First-principles data

GFN1-xTB (tight binding) run on Ga8P4As3Sb in P3m1, -1% uniaxial strain along [11-20] finished: V/N = 23.7 Å3/atom
DFT (PBEsol) run on In2Al6As7Bi in P3m1 finished: V/N = 25.1 Å3/atom
MACE-MPA-0 (machine-learned potential) run on SrNbS3 in Pm-3m finished: V/N = 23.4 Å3/atom
vdW-DF3-opt2 run on CdHg5S5Se in P3m1 finished: V/N = 26.8 Å3/atom
DFT (PBEsol) run on Rh21B6Sn2 in Fm-3m finished: V/N = 12.5 Å3/atom
rev-vdW-DF2 run on HfPtS4 in P1, 6 GPa finished: V/N = 18.2 Å3/atom
r2SCAN meta-GGA run on Ba2MnMoO6 in P4/mmm finished: V/N = 13.3 Å3/atom; vs measured: Ba2MnMoO6 (Fm-3m): volume 13.62 Å³/atom (diffraction)
DFT (PBEsol) run on Co4RhVS8 in R3m finished: V/N = 14.6 Å3/atom
r2SCAN meta-GGA run on Mg4SSe3 in Amm2 finished: V/N = 25.2 Å3/atom
r2SCAN meta-GGA run on Y4Rh3Pt in P4/mmm finished: V/N = 20.2 Å3/atom
DFT (PBEsol) run on rhombohedral LaCuO3, (0001)-plane biaxial strain: +0.5% finished: V/N = 11.4 Å3/atom; vs measured: unstrained LaCuO3 (R-3c): volume 11.54 Å³/atom (diffraction)
PET-OMAD-S (machine-learned potential) run on Al3NAs2 in P-3m1 finished: V/N = 14.5 Å3/atom
HSE06 hybrid DFT run on Rh6PdCu in C2/m finished: V/N = 13.5 Å3/atom
DFT (PBEsol) run on Ag4Ga3 in I4mm finished: V/N = 16.7 Å3/atom
HSE06 hybrid DFT run on Cs2TlCrF6 in Fm-3m finished: V/N = 19.9 Å3/atom
MEAM (force field) run on Mn2Fe3Ni2 in I4mm finished: V/N = 11.7 Å3/atom
EAM (force field) run on L12 TiCo3, +0.75% [111] uniaxial strain finished: V/N = 12.7 Å3/atom; vs measured: unstrained TiCo3 (Pm-3m): volume 11.38 Å³/atom (diffraction)
DFT-LDA run on ZrFe2Ge in Fm-3m finished: V/N = 12.7 Å3/atom
HSE06 hybrid DFT run on Ga3Al2P4Sb in Imm2, (001)-plane biaxial strain: +1.5% finished: V/N = 22.3 Å3/atom
DFT (PBEsol) run on Fe4CoGa5 in P4/mmm, (001)-plane biaxial strain: -1% finished: V/N = 11.5 Å3/atom
EAM (force field) run on MoFe4Au in F-43m finished: V/N = 13.2 Å3/atom
PET-OMAD-S (machine-learned potential) run on Mn5CoNi in R3m, (0001)-plane biaxial strain: -2% finished: V/N = 10.0 Å3/atom
HSE06 hybrid DFT run on Ba2ZnBi2 in Ibam finished: V/N = 38.0 Å3/atom; vs measured: volume 36.96 Å³/atom (200 K, diffraction)
r2SCAN meta-GGA run on MgPd5Cd2 in I4/mmm finished: V/N = 16.1 Å3/atom